Compound	Space group	Case	experiment	Theory	Result
ordered In0.25Ga0.25Al0.5N	P-42m	-	-	HSE06	calculated smallest direct gap 3.132 eV
Ca4PSbBr2	P2/m	on the lattice of Ca4PAsBr2	-	r2SCAN+SOC	calculated smallest direct gap 0.966 eV
sinoite (disilicon dinitride oxide)	-	-	-	DD-r2SCANH	calculated smallest direct gap 8.012 eV
ScIn3Ga2N6	P3m1	-	-	DD-RSH-CAM	calculated smallest direct gap 1.996 eV
Y2SiMoO8	I-4	+1.2% biaxial strain in the (001) plane	-	HSE06	calculated smallest direct gap 3.840 eV
InGa5Sb6	P31m	-	-	HSE06	calculated smallest direct gap 0.518 eV
tantala	C2/m	-2% biaxial strain in the (100) plane	unstrained Ta2O5 (Amm2): band gap 4.0 eV (powder, diffuse reflectance)	HISS+SOC	calculated smallest direct gap 5.698 eV
Na2YBiTe3Se	Pm	+2% biaxial strain in the (010) plane	-	HISS	calculated smallest direct gap 2.466 eV
Mg2SnS3O	Cm	+1.8% shear strain between [001] and [010]	-	DD-r2SCANH	calculated smallest direct gap 1.983 eV
lead(II) bromide	Pnma	on the lattice of PbCl2	-	HSE06	calculated smallest direct gap 4.045 eV
magnesium metastannate	P2_1/m	+3% biaxial strain in the (001) plane	-	r²SCAN	calculated smallest direct gap 2.377 eV
Ca2MgS3	P-3m1	-	-	SCAN+rVV10	calculated smallest direct gap 3.735 eV
CdBeSSe	Pmn2_1	+0.8% biaxial strain in the (001) plane	-	DD-r2SCANH	calculated smallest direct gap 3.516 eV
Cu2ZnGeTe4	I-4	-1% uniaxial strain along [100]	-	HSE06	calculated smallest direct gap 0.726 eV
KB3S5	P1	-2.4% uniaxial strain along [010]	-	evGW0@r2SCAN	calculated smallest direct gap 4.594 eV
Mg2HgZn3O6	P3m1	-	-	HSE06	calculated smallest direct gap 1.221 eV; hole mass (harmonic mean over directions) 1.150 m_e
LaGeTaO6	P-31c	-	-	PBEsol	calculated smallest direct gap 3.619 eV
CdSbO2F	P2_1/m	-0.5% biaxial strain in the (100) plane	-	HSE06+D3(BJ)	calculated smallest direct gap 3.280 eV; energy relative to the unstrained cell 0.360 meV/atom; mean in-plane stress, positive in tension -0.762 GPa
LiSn2I5	C2	-	-	LDA	calculated smallest direct gap 1.279 eV
Zn4SSe3	P-43m	at 6 GPa	-	AM05	calculated smallest direct gap 1.929 eV
ordered LiIn0.5Al0.5SeS	C2	-	-	LDA	calculated smallest direct gap 1.758 eV
ordered Al0.25In0.75P0.75Sb0.25	Pm	+2.4% uniaxial strain along [100], other dimensions held	-	r2SCAN+SOC	calculated smallest direct gap 0.420 eV
ordered RbNaS0.5Te0.5	P4mm	on the lattice of Cs2Na2STe	-	HSE06	calculated smallest direct gap 2.552 eV
Al3P2As	C222	at 4.5 GPa	-	PBEsol	calculated smallest direct gap 1.265 eV